Calculated properties

In3GaAl2P2As4 [Pm]; HSE06@PBE; calculated bandgap 1.2 eV
monoclinic Al5In2 [No. 12]; RPBE; calculated bandgap 0.0 eV
tetragonal TaAlO4(110) surface [No. 109], 6.9 Å thick film; HSE06@PBE; calculated bandgap 5.3 eV
trigonal Mg2CaSb2(10-11) surface [No. 164], 10.6 Å thick film; HSE06 hybrid DFT; calculated bandgap 1.6 eV
rhombohedral GaScN2(10-10) surface [No. 166], 4.5 Å thick film; DFT-LDA (remark: doubtful: the gap is so narrow that the bands may be crossed or inverted); calculated bandgap 0.0 eV
Bi4S3Te3 [Cm]; DFT-LDA; calculated bandgap 0.3 eV; vs experiment: Bi2Te1.5S1.5 (alloy, R-3m): band gap = 0.2 eV (ARPES at 10-80 K)
monoclinic TiHfSiGe(010) surface [No. 6], 5.5 Å thick film; GGA-PBEsol; calculated bandgap 0.0 eV
3C-SiC; HSE06@PBE; calculated bandgap 2.3 eV; vs experiment: band gap = 2.2 eV (β (cubic, diamond-type))
fluorite-type LuH2 [Fm-3m], (111) surface, 5.8 Å film; r2SCAN+D3(BJ); calculated bandgap 0.0 eV; vs experiment: bulk LuH2 (cubic fluorite, Fm-3m): band gap = 0 eV (metallic, no gap)
Ga2TeSe [R3m]; PBE0@PBE (remark: doubtful: the step to a band edge, which was taken from another method's bands, may not hold here); calculated bandgap 1.1 eV; vs experiment: GaTe0.5Se0.5 (alloy, monoclinic, C2/m): band gap = 1.8 eV (nanostructure, photoluminescence)
monoclinic Pb6Te2SeS3 [No. 12]; GGA-PBE; calculated bandgap 0.4 eV
rhombohedral TiPS3 [No. 148], two-dimensional structure, thickness of 2 layers; PBE+D3(BJ); calculated bandgap 0.0 eV
B19 IrW; r2SCAN meta-GGA; calculated bandgap 0.0 eV
hexagonal GeO2; r2SCAN0; calculated bandgap 6.3 eV; vs experiment: band gap = 6.6 eV (hexagonal, quartz type)
WMoSe4 [Pmma], sheet, 2 layers; HSE06@PBE; calculated bandgap 1.6 eV; vs experiment: Mo0.5W0.5Se2 (monolayer, P63/mmc): optical gap = 1.65 eV (monolayer, 12 K, photoluminescence)
monoclinic Te [No. 5]; HSE06@PBE; calculated bandgap 0.5 eV; vs experiment: Te (trigonal): band gap = 0.33 eV (300 K, direct)
cubic Ba3NBi [No. 221]; DFT-LDA; calculated bandgap 0.0 eV
N-phase NbNaO3(11-20) surface, 10.8 Å thick film; PBE0@PBE; calculated bandgap 5.2 eV; vs experiment: bulk NbNaO3 (Pbcm): band gap = 3.28 eV (approximate)
BiSbSTe2, sheet; HSEsol; calculated bandgap 1.2 eV
tetragonal TiZrO4(100) surface [No. 119], 7.8 Å thick film; r2SCAN+D3(BJ); calculated bandgap 3.4 eV; vs experiment: bulk TiZrO4 (alloy, Pbcn): band gap = 3.65 eV (diffuse reflectance at room temperature)
zinc-blende AlN; PBE0; calculated bandgap 5.3 eV; vs experiment: band gap = 5.4 eV (zincblende, 0 K)
orthorhombic Si2N2O(010) surface [No. 36], 11.0 Å thick film; PBE+D4; calculated bandgap 3.1 eV
orthorhombic Sn8PdCu [No. 21]; r2SCAN meta-GGA; calculated bandgap 0.0 eV
orthorhombic Cd5S2Se2Te [No. 44]; r2SCAN meta-GGA; calculated bandgap 0.8 eV